## Hf4ZrTiS2Se10 (space group P1), +2% biaxial strain in the (001) plane
MACE-MPA-0+D3(BJ) (machine-learned potential) results
E_strained − E_unstrained: 4.931 meV atom⁻¹
avg. in-plane stress (+ = tension): 1.593 GPa

## Sr2MnN2O8 (space group C2/m)
r2SCAN meta-GGA results
largest local spin magnetic moment μ_spin: 4.486 μ_B

## ordered Hf0.5Ti0.5Rh3 (space group P4/mmm), -1.2% biaxial strain in the (001) plane
PET-MAD-S 1.6 (machine-learned potential) results
cell volume per atom: 14.4 Å³/atom

## PO2 (space group I41/amd)
DFT-LDA results
cell volume per atom: 9.7 Å³/atom

## Sr2LiPd4Sb3 (strontium lithium palladium antimonide) (space group P-4m2)
AM05 results
remark: doubtful
N(E) within ~0.2 eV of E_F: 0.403 states/eV per atom

## Lu-Hf-In compound LuHfIn (space group P4/nmm)
MACE-MPA-0 (machine-learned potential) results
compression modulus: 82 GPa

## Hf5Os4Co (space group P4/mmm)
SevenNet-l3i5 (machine-learned potential) results
cell volume per atom: 17.0 Å³/atom

## tetragonal calcium titanate (space group I4/mcm), +1.5% uniaxial strain along [110]
DFT (PBEsol) results
cell volume per atom: 11.2 Å³/atom
experiment: unstrained CaTiO3 (I4/mcm): volume = 11.76 Å³/atom (298 K, diffraction)